Simulation summary

DFT (PBEsol) run on monoclinic Zn₂PbBi [Pm] finished: DOS within ~0.2 eV of EF = 0.379 states/eV per atom, ⟨vF⟩ = 10.17 10⁵ m/s, polycrystalline shear modulus in the Voigt-Reuss-Hill approximation = 20.96 GPa, Young's modulus (Voigt–Reuss–Hill average) = 56.06 GPa, νH = 0.338, aggregate compressional wave velocity VP = 2.950 km/s
LDA (VWN) run on hexagonal TaW₄CN₄ [P6̄m2], +2% equibiaxial strain in (0001) (remark: doubtful: the k-mesh, or the interpolation on it, may be too coarse) finished: DOS within ~0.2 eV of EF = 0.404 states/eV per atom
r2SCAN meta-GGA run on cubic ZrN [Fm3̄m], same cell size and shape as NbN finished: DOS within ~0.2 eV of EF = 0.286 states/eV per atom, ⟨vF⟩ = 11.46 10⁵ m/s
DFT (PBEsol) run on orthorhombic Cd₅SSe₂Te₂ [Imm2] (remark: doubtful) finished: DOS within ~0.2 eV of EF = 0.196 states/eV per atom
DFT (PBE) run on SrPd2Ge2 [I4/mmm] finished: DOS within ~0.2 eV of EF = 0.561 states/eV per atom
AM05 run on half-Heusler NiTiSb, same cell size and shape as NiMnSb finished: DOS within ~0.2 eV of EF = 1.172 states/eV per atom, ⟨vF⟩ = 2.386 10⁵ m/s, highest spin moment of any atom = 0.000 μB
DFT (PBE) run on monoclinic MnCoSb₂As₂ [Pm] finished: DOS within ~0.2 eV of EF = 0.443 states/eV per atom, spin polarisation of the electronic states near the Fermi level = -35.48 %, highest spin moment of any atom = 2.290 μB
r2SCAN meta-GGA run on Ga3Ni2 [P-3m1], on the lattice of Al3Ni2 finished: DOS within ~0.2 eV of EF = 0.261 states/eV per atom
MS2 run on tetragonal HfZr₂Nb₂N₅ [I4mm], under 5 GPa finished: DOS within ~0.2 eV of EF = 0.337 states/eV per atom
DFT (PBEsol) run on bcc Li finished: DOS within ~0.2 eV of EF = 0.480 states/eV per atom, ⟨vF⟩ = 8.384 10⁵ m/s, polycrystalline shear modulus in the Voigt-Reuss-Hill approximation = 4.32 GPa, Young's modulus (Voigt–Reuss–Hill average) = 11.72 GPa, C11 = 14.68 GPa, C12 = 13.17 GPa; vs experiment: shear modulus = 2.83 GPa (acoustic pulse-echo), Young's modulus = 11.47 GPa, C11 = 13.42 GPa (bcc, single crystal, 298 K), C12 = 11.4 GPa (single crystal, 298 K, adiabatic)
DFT (PBEsol) run on fcc Ru finished: DOS within ~0.2 eV of EF = 1.055 states/eV per atom, ⟨vF⟩ = 6.903 10⁵ m/s, polycrystalline shear modulus in the Voigt-Reuss-Hill approximation = 206.8 GPa, Young's modulus (Voigt–Reuss–Hill average) = 515.4 GPa, C11 = 520.8 GPa, C12 = 247.0 GPa; vs experiment: Ru (P63/mmc): shear modulus = 176 GPa; Ru (hcp, P63/mmc): Young's modulus = 414 GPa (293 K, static)
DFT (PBEsol) run on tetragonal Pd₅GaAs [P4/mmm], +1% [110] uniaxial strain finished: DOS within ~0.2 eV of EF = 0.128 states/eV per atom, E_strained − E_unstrained = 0.913 meV atom⁻¹, tension-positive uniaxial stress = 1.977 GPa
WC run on L12 TiCo3 [Pm-3m] finished: DOS within ~0.2 eV of EF = 1.357 states/eV per atom, ⟨vF⟩ = 2.414 10⁵ m/s, spin polarisation of the electronic states near the Fermi level = -24.81 %, highest spin moment of any atom = 0.388 μB
r2SCAN meta-GGA run on monoclinic SrZn₂N₂ [P2/m], -1.6% [100] uniaxial strain finished: DOS within ~0.2 eV of EF = 0.168 states/eV per atom, E_strained − E_unstrained = 1.256 meV atom⁻¹, tension-positive uniaxial stress = -1.617 GPa
DFT (PBEsol) run on rhombohedral Li₄CoZnIn₂ [R3m], +1.6% equibiaxial strain in (101̄0) finished: DOS within ~0.2 eV of EF = 0.468 states/eV per atom, E_strained − E_unstrained = 2.736 meV atom⁻¹, average in-plane stress (tensile positive) = 1.697 GPa
DFT (PBEsol) run on La3Sc2P5 [C2/m], at 6 GPa finished: DOS within ~0.2 eV of EF = 0.165 states/eV per atom